Benchmark for Ag2Zr(SeO3)2F2 (Cmce)

### Volume
| source | value | notes |
|---|---|---|
| DFT-r2SCAN | 14.08 Å³/atom | calculated |
| DFT-HSE06 | 14.59 Å³/atom | calculated |
| measured | 13.97 Å³/atom | 293 K, diffraction |

### Band gap
| source | value | notes |
|---|---|---|
| DFT-r2SCAN | 2.54 eV | calculated |
| DFT-HSE06 | 3.75 eV | calculated |
| measured | 3.12 eV | powder, 295 K, diffuse reflectance |